Simulation summary

Calculations on a (11$\bar{1}$) slab of Ba4 Sb2 Te1 (Cc) with r²SCAN+rVV10 (remark: may be polar) yield a surface energy σ of 0.67 J/m^2.
Calculations on K2 S3 Y2 (R$\bar{3}$m) with rev-vdW-DF2 yield a calculated energy band gap of 0.00 eV.
With band alignment in G0W0 (on r²SCAN's bands), we obtain for a (100) slab of Ac4 Cl1 O8 P1 Si2 (P2$_{1}$/m) a G0W0 ionization potential of the most stable surface of 4.86 eV and a G0W0 electron affinity of 1.21 eV.
With HSE06 hybrid DFT, we obtain for Na2SrO2 (P-3m1) a calculated lowest direct bandgap of 4.30 eV.
Calculations on In1 Sc1 Se2 (R$\bar{3}$m) with HSE06 hybrid DFT yield a calculated energy band gap of 0.49 eV.
With r2SCAN meta-GGA, we obtain for triple perovskite Ba$_{3}$CoTa$_{2}$O$_{9}$ (remark: the magnetic order is undecided) a max. atomic moment of 2.61 μB, a saturation magnetization of 0.00 T and a magnetic energy difference ΔE = E$_{other}$ − E$_{FM}$ (lowest-energy other order) of 0.0 meV per magnetic atom. Experimentally, Ba3CoTa2O9 (P-3m1) has a saturation moment per atom of 0.1033 μB (hexagonal (trigonal) triple perovskite, powder, 2.1 K, magnetisation isotherm).
With r2SCAN meta-GGA, we obtain for Co2 In1 Th2 (P4/mbm) an energy relative to competing phases of 18 meV per atom and an electronic DOS g(E$_{F}$) of 0.69 per eV per atom.
With r2SCAN meta-GGA, we obtain for Nd1 O4 Pa1 (R$\bar{3}$m) a bulk elastic modulus of 196 GPa.